Calculated properties

- Hf₂N₄Si in #227, +3% (111) biaxial strain: PET-MAD-S 1.6 (machine-learned potential) volume 11.9 Å³/atom
- AlVC2 in P3m1, +2% uniaxial strain along [0001]: GGA-PBEsol volume 10.6 Å³/atom
- MgSe₃Zn₂ in #25: GGA-PBE volume 24.7 Å³/atom
- α-quartz SiO2 in P3121, -1% biaxial strain in the (0001) plane: PBE+D3(BJ) volume 12.4 Å³/atom [expt.: unstrained SiO2 (P3221): volume 12.55 Å³/atom (diffraction)]